DFT results

Q: What does PBE give for Rb2Al2SO3 (space group R-3m) (remark: doubtful)?
A: The directionally averaged hole effective mass (harmonic mean) is 1.791 m_0.

Task: estimate the MACE-MPA-0 (machine-learned potential) result for NaAgS (space group I4/mmm, No. 139) (remark: without LO-TO splitting).
Answer: highest-frequency Γ mode without LO–TO splitting 332 cm^-1

Task: estimate the RPBE result for PbCaFeNbO6 (space group F-43m).
Answer: net spin moment 0.49 μB per atom

Task: estimate the WC result for MnZn₄ (space group Im3̄m, No. 229) (remark: not the ground state; doubtful).
Answer: density of states N(E) averaged over approximately EF ± 0.4 eV 0.751 states/eV per atom

Q: What does MACE-MPA-0+D3(BJ) (machine-learned potential) give for LaSc2N3 (space group P-3m1) (remark: without LO-TO splitting)?
A: The highest-frequency Γ mode without LO–TO splitting is 596 cm^-1.

Task: estimate the MACE-MPA-0 (machine-learned potential) result for antiperovskite Fe₃ZnN.
Answer: B0 165 GPa

Task: estimate the PBEsol result for Mo2Si5C7 (space group R3m) (+2% biaxial strain in the (0001) plane).
Answer: a-axis lattice constant 3.153 Å, unit-cell parameter c 55.08 Å, density ρ 4.373 g/cc, mean nearest-neighbour (NN) spacing 1.923 Å, shortest Si–neighbor distance in the first coordination shell 1.889 Å and longest center-to-vertex distance in the Si coordination polyhedron 1.920 Å

Q: What does MACE-MPA-0 (machine-learned potential) give for Hf₃Si₃N₈ (space group Pm, No. 6)?
A: The enthalpy of formation is -1.23 eV/atom.

Q: What does PBEsol give for Ta₃NbO₁₀ (space group Pmm2, No. 25)?
A: The electron effective mass m* is 0.55 m_0.

Task: estimate the LDA result for PbTi₂SnO₆ (space group P4/mmm, No. 123) (remark: doubtful).
Answer: electron effective mass m* 0.65 m_0

Task: estimate the PBE result for CdHgZn₃Se₅ (space group Imm2, No. 44).
Answer: directionally averaged hole effective mass (harmonic mean) 0.118 m_0

Task: estimate the PW91 result for MnZnO2 (space group I41/amd).
Answer: net spin moment 1.24 μB per atom

Task: estimate the PBEsol result for cubic SrTiO₃ (space group Pm3̄m, No. 221) (at 2 GPa).
Answer: electron effective mass m* 0.53 m_0
In experiments on SrTiO3 (Pm-3m), the electron mass is 1.5 mₑ (a cyclotron mass, at a low temperature, by quantum oscillations, on electron-doped single crystals).

Task: estimate the PET-OMat-S+D3(BJ) (machine-learned potential) result for TaNb₂VO₁₀ (space group Pm, No. 6) (under uniaxial strain of +1.2% in the [010] direction).
Answer: strain energy per atom 1.244 meV per atom and uniaxial tensile stress (negative in compression) 2.422 GPa

Q: What does SevenNet-0 (machine-learned potential) give for Ni₂Cu₅ (space group R3̄m, No. 166)?
A: The enthalpy of formation is 0.01 eV/atom.

Task: estimate the PBE+D3(BJ) result for InS (space group P6̄m2, No. 187) (biaxially strained by +1.5% in the (0001) plane).
Answer: a-axis lattice constant 3.929 Å, unit-cell parameter c 15.81 Å, density ρ 4.615 g/cc, mean nearest-neighbour (NN) spacing 2.542 Å, shortest In–neighbor distance in the first coordination shell 2.542 Å and longest center-to-vertex distance in the In coordination polyhedron 2.789 Å
Measurements on unstrained InS (Pnnm) find a density of 5.18 g/cm³.

Q: What does PBE give for PbFe₂O₄ (space group Cc, No. 9) (+2.25% shear, axes [010] and [001])?
A: The net spin moment is 0.00 μB per atom.

Task: estimate the PBEsol result for In₅N₂Sb₂As (space group C2, No. 5).
Answer: V/N 24.0 Å³ per atom

Task: estimate the r2SCAN result for ZrTi3Si8 (space group Amm2).
Answer: V/N 14.8 Å³ per atom

Task: estimate the PBE+U result for La₄TlNiO₈ (space group Cmmm, No. 65).
Answer: V/N 15.8 Å³ per atom

Q: What does rigid-ion Morse (force field) give for Si₂GeO₆ (space group C2, No. 5) (biaxially strained by +1.6% in the (010) plane)?
A: The V/N is 14.2 Å³ per atom.

Q: What does PBEsol+D3 give for GeSi3C3Sn (space group P3m1) (+3% biaxial strain in the (0001) plane)?
A: The density of states N(E) averaged over approximately EF ± 0.2 eV is 0.114 states/eV per atom.

Q: What does rVV10 give for Pb₂BiTaO₆ (space group Pmm2, No. 25)?
A: The calculated minimum direct band gap is 1.527 eV.

Task: estimate the PBE+U result for Na₃LiCr₂O₆ (space group C2/m, No. 12).
Answer: a-axis lattice constant 5.249 Å, b lattice parameter 8.870 Å, unit-cell parameter c 5.642 Å and conventional unit-cell parameter β 108.4 degrees